Ba3(PSe4)(PO4) (P-1) was studied in r2SCAN meta-GGA, where its mean atoms-in-molecules (AIM) charge on Ba equals 1.59 e, its mean atoms-in-molecules (AIM) charge on P equals 2.20 e, its mean atoms-in-molecules (AIM) charge on O equals -1.59 e and its mean atoms-in-molecules (AIM) charge on Se equals -0.70 e. ScAgRbCl5 (C2/c) was studied in r2SCAN+rVV10, where its me* equals 1.70 mₑ. Within r2SCAN meta-GGA, Zn3CuMg2 (P6_3/mmc) is found to have a mean Bader atomic volume of magnesium of 6.4 Å3, a mean Bader atomic volume of copper of 20.3 Å3 and a mean Bader atomic volume of zinc of 19.7 Å3. EuRb3Sb2O6 (P-3m1) was studied in r2SCAN meta-GGA, where its electron eff. mass (ab plane) equals 4.7 mₑ and its conduction-band effective mass along c equals 44 mₑ. spinel cobalt rhodite was studied in HSE06 hybrid DFT, where its largest absolute integrated magnetization in any Co atomic sphere equals 2.52 μB. In experiments on CoRh2O4 (Fd-3m), the ordered moment is 3.11 μB (cubic spinel, for Co, 4 K, neutron powder diffraction). Within r2SCAN meta-GGA, Sn2Ni9Ta (P4/mmm) is found to have a CIELAB lightness L* of 81, an a* (CIELAB colour) of 1, a color parameter b* of 6 and a colour coordinate C* (CIELAB) of 6. Within r2SCAN meta-GGA, Au2Pd (R-3m) is found to have a Fermi-level DOS including spin-orbit effects of 0.43 per eV per atom. Within r2SCAN+rVV10, Hg2H2F7 (P-1) is found to have a formation enthalpy of -1.51 eV per atom. Within r2SCAN+rVV10, C7H6FNO (P21/c) is found to have a mean atoms-in-molecules (AIM) charge on C of 0.28 e, a mean atoms-in-molecules (AIM) charge on H of 0.22 e, a mean atoms-in-molecules (AIM) charge on O of -1.27 e, a mean atoms-in-molecules (AIM) charge on N of -1.36 e and a mean atoms-in-molecules (AIM) charge on F of -0.69 e. Within r2SCAN+U+rVV10, MoTlOI4 (C2) is found to have a NN Mo–O separation of 1.72 angstrom, a NN Mo–I separation of 2.74 angstrom and a NN Tl–I separation of 3.50 angstrom. Zn3CuIr2 (Cmmm) was studied in r2SCAN meta-GGA, where its mean Bader atomic volume of iridium equals 18.2 Å3, its mean Bader atomic volume of copper equals 12.1 Å3 and its mean Bader atomic volume of zinc equals 10.3 Å3. CrB-type nickel monoboride was studied in r2SCAN meta-GGA, where its nickel electric field gradient (Vzz) equals 3.86 ×10²¹ V/m², its ηQ(Ni) equals 0.07, its magnitude of CQ(Ni) equals 15.1 MHz, its position of the highest-frequency peak in the nickel NQR spectrum equals 7.56 MHz, its boron electric field gradient (Vzz) equals 0.52 ×10²¹ V/m² and its ηQ(B) equals 0.64. TiSc3Mg2S8 (R-3m) was studied in r2SCAN meta-GGA, where its magnitude of CQ(Sc) equals 2.27 MHz, its position of the highest-frequency peak in the scandium NQR spectrum equals 0.474 MHz, its titanium electric field gradient (Vzz) equals -6.99 ×10²¹ V/m², its ηQ(Ti) equals 0.00, its magnitude of CQ(Ti) equals 41.7 MHz and its position of the highest-frequency peak in the titanium NQR spectrum equals 8.94 MHz. Within r2SCAN meta-GGA, In8Mg2Ca (C2/m) is found to have a cell volume per atom of 24.9 Å3/atom. Ca2Mg3Zn4 (C2/m) was studied in r2SCAN meta-GGA, where its plasma energy equals 5.08 eV, its Fermi-surface rms average of vF equals 6.70 ×10⁵ m/s, its bulk resistivity × electron mean free path equals 13.7 ×10⁻¹⁶ Ω m², its smallest intraband plasma frequency equals 4.54 eV, its max. plasma freq. equals 5.70 eV and its figure of merit ρλ along the optimal transport axis equals 11.5 ×10⁻¹⁶ Ω m². Within r2SCAN meta-GGA, ReY3O7 (C222_1) is found to have a mean atoms-in-molecules (AIM) charge on Y of 2.25 e, a mean atoms-in-molecules (AIM) charge on Re of 2.59 e and a mean atoms-in-molecules (AIM) charge on O of -1.33 e. Within r2SCAN shifted to the HSE06 gap, Cu3VSe4 (P-43m) is found to have a n(0) of 2.84, a high-frequency relative permittivity of 8.09, a refractive index at 589 nm of 3.58, a direct optical absorption onset E_onset at 1 μm⁻¹ of 2.24 eV, a calculated onset energy in excess of the band gap Eg of 0.51 eV and a direct optical absorption onset E_onset at 10 μm⁻¹ of 2.32 eV. Within r2SCAN meta-GGA, CeZn3 (Cmcm) is found to have a mean atoms-in-molecules (AIM) charge on Ce of 1.32 e and a mean atoms-in-molecules (AIM) charge on Zn of -0.44 e. Within r2SCAN meta-GGA, Pt3YO6 (Cmmm) is found to have a mean atoms-in-molecules (AIM) charge on Y of 2.28 e, a mean atoms-in-molecules (AIM) charge on Pt of 1.25 e and a mean atoms-in-molecules (AIM) charge on O of -1.01 e. Within r2SCAN meta-GGA, Sn2Pt3Rh (Pmc2_1) is found to have a ratio of absorption cross-section to particle volume for a small sphere suspended in water at wavelengths of 400 to 700 nm of 16 μm²/μm³ and a ratio of absorption cross-section to particle volume for a small sphere suspended in water at wavelengths of 700 to 1350 nm of 4.1 μm²/μm³. CrEu2O3 (Immm) was studied in r2SCAN+U, where its mean atoms-in-molecules (AIM) charge on Eu equals 1.59 e, its mean atoms-in-molecules (AIM) charge on Cr equals 1.07 e and its mean atoms-in-molecules (AIM) charge on O equals -1.41 e. Ru6V7B8 (P6/m) was studied in r2SCAN meta-GGA, where its mean atoms-in-molecules (AIM) charge on V equals 1.26 e, its mean atoms-in-molecules (AIM) charge on Ru equals -0.51 e and its mean atoms-in-molecules (AIM) charge on B equals -0.72 e. Al2Ga2Ca (P4/nmm) was studied in r2SCAN meta-GGA, where its ratio of absorption cross-section to particle volume for a small sphere suspended in water at wavelengths of 400 to 700 nm equals 8.4 μm²/μm³ and its ratio of absorption cross-section to particle volume for a small sphere suspended in water at wavelengths of 700 to 1350 nm equals 5.1 μm²/μm³. MnBrCl2 (C2/m) was studied in r2SCAN+U+rVV10, where its mean Mn spin magnetic moment including the spin polarization it induces equals 4 μB.